Formula; Symmetry; System; Functional; Remark; Largest single-site spin moment (m_max) [Bohr magnetons]; expt.
barium lanthanum ruthenium oxide (Ba2LaRuO6); P-1; -; N12; "not the ground state; doubtful: differences from other cells or methods may come from unequal k-meshes, smearings or other settings"; 1.920; ordered moment 1.96 μB (powder, for Ru, neutron diffraction)
Zr2MoO6; C2/m; -; vdW-DF-C09; -; 1.557; -
potassium manganese fluoride (KMnF4); P21/c; (0 1 0) facet, 7.7 Å film; BEEF-vdW; -; 3.658; -
strontium calcium manganese selenide (SrCaMnSe3); Cmcm; -; vdW-DF; not the ground state; 4.251; -
vanadium molybdenum oxide (VMoO5); P4/n; -; HSE; -; 0.748; ordered moment 0.41 μB (for V, 2 K, neutron powder diffraction)
LiH2AsOF6; Imma; neutral H-site vacancy, 44-atom cell; GGA-PBEsol; doubtful: differences from other cells or methods may come from unequal k-meshes, smearings or other settings; 0.417; -
Al14GeP10Sb5; C2; -; LDA; doubtful: the moment doesn't fit the electron count, so bands are partly filled on this k-mesh; 0.079; -
CoP2O7; C2; -; LDA+U; -; 3.202; -
tavorite-type FeSO4F; C2/c; substitutional Ni on the Fe site, 1 in 4; GGA-PBEsol; not the ground state; 3.931; -
TlMnAlF6; P312; -; vdW-DF2; -; 4.546; -
NiWO4; P2/c; (010) surface, 11.2 Å film; GGA-PBEsol; not the ground state; 1.538; -
magnesium vanadium chloride (MgV2Cl6); C2/m; -; HSE06+D3(BJ); not the ground state; 2.640; -